| Compound | Space group | Functional | Largest local magnetic moment (spin contribution) [μ_B] | lab value |
|---|---|---|---|---|
| Li3SbNi2O6 | C2/m | LDA+U | 1.668 | ordered moment = 1.62 μB (for Ni, low-temperature neutron powder diffraction) |